First-principles data

- Mn3Ni2N (P4132): r²SCAN formation enthalpy -0.30 eV/atom
- TiVO3 (Pnma, #62): r2SCAN+U formation enthalpy -2.76 eV/atom
- orthorhombic perovskite strontium plumbate: r²SCAN formation enthalpy -1.93 eV/atom; vs experimental value: formation enthalpy -949.4 kJ/mol (powder, 298.15 K, isoperibol solution calorimetry in 6M HCl)
- Co2Be (I4/mcm, #140): GGA-PBEsol formation enthalpy -0.13 eV/atom
- Sc(IO3)(SeO4) (P3, #143): r²SCAN formation enthalpy -1.35 eV/atom
- CaAg2WS4 (P1, #1): r²SCAN formation enthalpy -0.94 eV/atom
- Ni3Cr4NbO12 (P1, #1): r2SCAN+U formation enthalpy -2.07 eV/atom
- CaSnP2 (I-42d, #122): r2SCAN+rVV10 formation enthalpy -0.60 eV/atom
- AuCrF7 (C2/c, #15): r2SCAN+U+rVV10 formation enthalpy -1.91 eV/atom
- AgAu5Se3 (P63/mcm): r2SCAN+rVV10 formation enthalpy 0.09 eV/atom
- VH (I-4m2), no spin: r²SCAN formation enthalpy -0.23 eV/atom
- BaV3NS4 (P2_1/m, #11), ISPIN = 1: r²SCAN formation enthalpy -1.33 eV/atom
- V4MnFe2 (I4/mmm): r²SCAN formation enthalpy -0.12 eV/atom
- Nb2SiO5 (P6_3/mmc, #194): r²SCAN formation enthalpy -2.40 eV/atom
- MgHf2Ta2C2 (Cm, #8): r²SCAN formation enthalpy -0.60 eV/atom
- Mo4B (Cmcm): r²SCAN formation enthalpy -0.19 eV/atom
- NiTa2O6 (Pnnm): r2SCAN+U formation enthalpy -2.76 eV/atom
- Cs4CuGaTe4 (Pban, #50): r2SCAN+rVV10 formation enthalpy -0.97 eV/atom
- dimolybdenum nitride (P6_3/mmc, #194): r2SCAN+rVV10 formation enthalpy -0.40 eV/atom; vs experimental value: Mo2N (phase not stated): formation enthalpy -19.5 kcal/mol (298.15 K, combustion calorimetry)
- Pt3Ge7Ru4O21 (Cmc2_1, #36), ISPIN = 1: r²SCAN formation enthalpy -1.24 eV/atom
- Li2NiSc2S5 (R-3m, #166): r²SCAN formation enthalpy -1.53 eV/atom
- CaMgGe2 (C2/m, #12): r²SCAN formation enthalpy -0.38 eV/atom
- V4Pd21 (I4/m, #87): r²SCAN formation enthalpy -0.20 eV/atom
- La2SnO4 (P21/c): r2SCAN+rVV10 formation enthalpy -3.01 eV/atom
- WO3(N2O4) (P-4, #81): r2SCAN+rVV10 formation enthalpy -1.04 eV/atom
- Al2VO4 (P-3m1, #164): r2SCAN+U formation enthalpy -2.98 eV/atom
- BaMn2Cr2F12 (R3m, #160): r²SCAN formation enthalpy -3.21 eV/atom
- Ag2Fe2ZrO5 (P-1, #2): r2SCAN+U formation enthalpy -1.87 eV/atom
- YAu3P2 (C2/m, #12): r2SCAN+rVV10 formation enthalpy -0.36 eV/atom
- manganese difluoride (P6_3mc, #186): r2SCAN+U formation enthalpy -2.87 eV/atom; vs experimental value: MnF2 (P42/mnm): formation enthalpy -803 kJ/mol (298 K)
- Ru3Bi5 (P-3, #147): r2SCAN+rVV10 formation enthalpy 0.05 eV/atom
- Ni6MoO9 (R-3): r2SCAN+U formation enthalpy -1.31 eV/atom